Computed values

When Na<sub>3</sub>TeF in Pm-3m, no. 221 (+3.6% uniaxial strain along [111]) is calculated with r²SCAN+D4, the static dielectric constant ε<sub>0</sub> is 10.

When Cs2NaGaH6 in Fm-3m (on the lattice of Cs2NaInH6) is calculated with r2SCAN meta-GGA, the static dielectric constant ε<sub>0</sub> is 15.

When CaAsPN<sub>4</sub> in Cc, no. 9 is calculated with DFT (PBEsol), the static dielectric constant ε<sub>0</sub> is 13.

When elpasolite K<sub>2</sub>LiAlH<sub>6</sub> is calculated with DFT (PBEsol), the static dielectric constant ε<sub>0</sub> is 9.

When unstrained CaWO4 (I41/a) is measured, the static permittivity is 10.7 (powder, microwave permittivity measurement). We ran r2SCAN meta-GGA on scheelite-type calcium tungstate (+1.5% biaxial strain in the (001) plane, other dimensions held) and found that its static dielectric constant ε<sub>0</sub> is 11.

We ran DFT (PBEsol) on Ga<sub>5</sub>AlN<sub>6</sub> in Cmmm, no. 65 (+1% biaxial strain in the (001) plane) (remark: doubtful) and found that its static dielectric constant ε<sub>0</sub> is 54.

We ran DFT (PBEsol) on CsRb<sub>2</sub>ReO<sub>4</sub> in I-4, no. 82 (+1.6% biaxial strain in the (001) plane) and found that its static dielectric constant ε<sub>0</sub> is 10.

When PbB<sub>2</sub>ZrO<sub>6</sub> in R-3, no. 148 is calculated with DFT (PBEsol), the static dielectric constant ε<sub>0</sub> is 24.

We ran DFT (PBEsol) on KIBr2 in R-3m and found that its static dielectric constant ε<sub>0</sub> is 6.

When Sr5Se4Te in Immm is calculated with DFT (PBEsol), the static dielectric constant ε<sub>0</sub> is 12.

In the lab, unstrained CaO (NaCl type, Fm-3m) shows a static permittivity of 12. We ran r2SCAN meta-GGA on B1 calcium oxide (+3.6% shear strain between [110] and [001]) and found that its static dielectric constant ε<sub>0</sub> is 14.

When Li2Mg2AsP in P-4m2 (1 + 1 superlattice) is calculated with DFT (PBEsol), the static dielectric constant ε<sub>0</sub> is 12.

When K<sub>2</sub>CdGeS<sub>4</sub> in I-4, no. 82 is calculated with r2SCAN meta-GGA, the static dielectric constant ε<sub>0</sub> is 11.

When Cu<sub>3</sub>PS<sub>4</sub> (copper thiophosphate) in Pmn2<sub>1</sub>, no. 31 (-1% biaxial strain in the (010) plane) is calculated with DFT (PBEsol) (remark: doubtful), the static dielectric constant ε<sub>0</sub> is 11.

When ordered In<sub>0.2</sub>Ga<sub>0.8</sub>N in Imm2, no. 44 is calculated with DFT (PBEsol) (remark: doubtful), the static dielectric constant ε<sub>0</sub> is 12.

We ran DFT (PBEsol) on Mg4BiAsN6 in Cm (remark: doubtful) and found that its static dielectric constant ε<sub>0</sub> is 11.